Computed values

PET-OMAD-S (machine-learned potential) gives the tin silicide SnSi2 (P-3m1, #164) a cell volume per atom of 24.1 Å³ per atom.
SevenNet-0 (machine-learned potential) predicts that diamond cubic silicon has a cell volume per atom of 20.4 Å³ per atom. In the lab, it shows a volume of 20.02 Å³/atom (diffraction).
DFT (PBEsol) predicts that the iridium nickel silicide IrNiSi2 (Pmn2_1, #31) has a cell volume per atom of 13.2 Å³ per atom.
PET-OMat-S+D3(BJ) (machine-learned potential) gives double perovskite Ba2ScNbO6 (Fm-3m) (-0.8% biaxial strain in the (001) plane) a cell volume per atom of 14.0 Å³ per atom.
PET-MAD-S 1.6 (machine-learned potential) predicts that the potassium tin phosphide KSn3P3 (Pnma, #62) (uniaxial strain ∥ [010]: -2.4%) has a cell volume per atom of 29.1 Å³ per atom.
DFT (PBE) gives CoAsP (P2_1, #4) ((001)-plane biaxial strain: -1.2%) a cell volume per atom of 14.2 Å³ per atom.
PET-OMat-S (machine-learned potential) gives the niobium vanadium oxide NbVO5 (Cm, #8) a cell volume per atom of 13.8 Å³ per atom.
r2SCAN meta-GGA gives Si3CSn2 (P3m1, #156) ((0001)-plane biaxial strain: +1.5%) a cell volume per atom of 21.5 Å³ per atom.
PET-OMAD-S (machine-learned potential) predicts that Ge5Si (Imm2) (+0.75% biaxial strain in the (001) plane) has a cell volume per atom of 22.4 Å³ per atom.
SevenNet-l3i5 (machine-learned potential) predicts that the potassium lanthanum iridium oxide KLaIrO4 (I4mm, #107) has a cell volume per atom of 14.3 Å³ per atom.
PET-OMat-S (machine-learned potential) predicts that WN (tungsten mononitride) (P6_3mc, #186) ((10-10)-plane biaxial strain: +1.2%) has a cell volume per atom of 12.1 Å³ per atom. As measured, unstrained WN (P-6m2) has a volume of 10.23 Å³/atom (diffraction).
DFT (PBEsol) predicts that intermetallic FePt2Ni9 (P4/mmm, #123) ((110)-plane biaxial strain: +3%) has a cell volume per atom of 11.8 Å³ per atom.
DFT (PBEsol) predicts that La3AgSiS7 (P6_3, #173) (uniaxial strain ∥ [0001]: -2.25%) has a cell volume per atom of 21.9 Å³ per atom. When unstrained La3AgSiS7 (P63) is measured, the volume is 22.67 Å³/atom (293 K, diffraction).
DFT (PBEsol) gives intermetallic WMo3Ir2Pt2 (Pmm2, #25) (uniaxial strain ∥ [010]: +1.2%) a cell volume per atom of 14.8 Å³ per atom.
r2SCAN meta-GGA gives the lithium gold antimonide LiAu2Sb2 (I4/mmm, #139) (pressurized to 2 GPa) (remark: doubtful: it relaxed to a cell whose proportions differ from the given one's by over 8%) a cell volume per atom of 24.1 Å³ per atom.
DFT (PBEsol) gives the lanthanum bismuth aluminum oxide LaBi5Al2O12 (Cm, #8) a cell volume per atom of 14.7 Å³ per atom.
DFT-LDA predicts that the lanthanum niobium oxide La3NbO7 (Cmcm, #63) (uniaxial strain ∥ [100]: +2.4%) has a cell volume per atom of 14.3 Å³ per atom. In experiments on unstrained La3NbO7 (Cmcm), the volume is 15.01 Å³/atom (diffraction).
MACE-MPA-0 (machine-learned potential) gives PbSnSTe (R3m, #160) a cell volume per atom of 30.6 Å³ per atom.
PBEsol+D3 gives AuSn3 (Pm-3m) a cell volume per atom of 23.2 Å³ per atom.
DFT (PBE) predicts that GeZn2PSb (P4mm) (at 6 GPa) has a cell volume per atom of 20.2 Å³ per atom.
MACE-MPA-0+D3(BJ) (machine-learned potential) gives the indium gallium aluminum nitride InGaAl4N6 (P3m1, #156) ((11-20)-plane biaxial strain: +0.8%) a cell volume per atom of 11.5 Å³ per atom.
SevenNet-l3i5+D3(BJ) (machine-learned potential) predicts that CdZnSeTe (Pmm2) (-0.8% biaxial strain in the (100) plane) has a cell volume per atom of 28.1 Å³ per atom.
SevenNet-0 (machine-learned potential) predicts that Ge5Si3 (P3m1, #156) has a cell volume per atom of 22.3 Å³ per atom.
DFT (PBEsol) gives CoPdNi2Si8 (Cm) (+0.8% biaxial strain in the (010) plane) a cell volume per atom of 13.6 Å³ per atom.